First-principles data

orthorhombic AlLiSi3As4 (Pmc21, #26), temperature: 300 by r²SCAN+rVV10 → r2SCAN-BTE phonon thermal conductivity at 300 K, maximised over all directions 13.11 W m-1 K-1, average lattice thermal conductivity κL at 300 K without isotope scattering (Boltzmann transport equation, r2SCAN) 8.49 W m-1 K-1, τ_4ph⁻¹/τ_tot⁻¹ for heat-carrying modes (r2SCAN-BTE, T = 300 K) 22.5 %, phonon mean free path at 50% cumulative lattice thermal conductivity at 300 K (BTE, r2SCAN) 54.8 nm, a-axis lattice thermal conductivity at 300 K (r2SCAN, phonon BTE) 13.11 W m-1 K-1, component of the lattice thermal conductivity tensor along b at 300 K (DFT-r2SCAN, BTE) 11.12 W m-1 K-1
fluorite-type PbO2 by HSE → atomic volume 12.2 Å^3/atom [measured: PbO2 (P42/mnm): volume = 13.88 Å³/atom (diffraction)]
BaSrTi2O6 (R3m) by r²SCAN+rVV10 → shear modulus μ 72 GPa, Young's modulus 184 GPa
Ba(O2)3 (C2/c) by r²SCAN → E_form -0.83 eV/atom
(102) orthorhombic Re2WHfN6 surface (Amm2, #38) by r²SCAN → specific surface energy 2.64 J m⁻²
pseudowollastonite-type SrGeO3 (C2/c), (10-1) surface by r²SCAN → IP 6.63 eV
monoclinic PON (Cc, #9) by r²SCAN → shear modulus μ 58 GPa, Young's modulus 130 GPa
monoclinic NiRb3O3 (P21/c, #14) by r²SCAN+U → shear modulus μ 14 GPa, Young's modulus 37 GPa